Ti2MoVSi4 (Pmm2), -1.5% biaxial strain in the (010) plane by PET-OMAD-S (machine-learned potential) -> volume per atom 13.8 Å³ per atom
SbInP$_2$ (Cm) by PBEsol -> volume per atom 23.6 Å³ per atom
CdZnSeTe (R3m) by optB88-vdW -> volume per atom 30.0 Å³ per atom
GaBSb$_2$ (P$\bar{4}$m2), at 4 GPa by MACE-MPA-0 (machine-learned potential) -> volume per atom 22.3 Å³ per atom
RuMo (Cmmm) by PET-OMat-S (machine-learned potential) -> volume per atom 14.9 Å³ per atom
HfCoGe (Pnma) by PBE -> volume per atom 15.2 Å³ per atom
Pb2CGe (P3m1) by rev-vdW-DF2 -> volume per atom 24.2 Å³ per atom
PbHgSe$_2$ (R$\bar{3}$m), at 6 GPa by MACE-MPA-0 (machine-learned potential) -> volume per atom 24.5 Å³ per atom
NaLiLu2O4 (I-4m2) by PBEsol -> volume per atom 11.9 Å³ per atom
BaAl$_2$ZrO$_6$ (R32), at 12 GPa by PBE -> volume per atom 10.5 Å³ per atom
Ag (silver) by PBEsol -> volume per atom 16.6 Å³ per atom [lab value: volume = 17.06 Å³/atom (diffraction)]
NbAg (Cmmm) by PBEsol -> volume per atom 16.9 Å³ per atom